First-principles data

Rb2Au2Cl5 (P-1)
functional: rev-vdW-DF2
average volume per atom: 33.8 Å^3/atom

SrIn2P2 (P63/mmc)
functional: r²SCAN
E_f: -0.79 eV atom⁻¹

GaCuSi2As4 (I-4, No. 82)
functional: r²SCAN
r2SCAN-calculated ε_inf: 13.49

AcRu2Ge2 (I4/mmm)
functional: r²SCAN
volumetric mass density: 9.64 g/cm^3
decomposition energy (negative if stable): -177 meV atom⁻¹
cohesive energy (E_coh): 5.48 eV atom⁻¹
electronic DOS g(EF): 0.33 per eV per atom

Si6ICl2 (C2/m, No. 12)
functional: r2SCAN+rVV10
net magnetization: 0.00 μB/atom

Ge3P2 (Imma, No. 74)
functional: r²SCAN
calculated smallest valence-to-conduction band separation at the same k-point: 1.21 eV

Al2Sr3Ge2 (Immm, No. 71)
functional: phonons alone in r2SCAN, at 300 K
mean free path of conduction electrons at room temperature with the r2SCAN meta-GGA: 7.7 nm

HfN (P6_3/mmc, No. 194)
functional: r2SCAN+rVV10
calculated energy gap: 0.00 eV
experiment: HfN (Fm-3m): band gap 0 eV (a metal, no gap)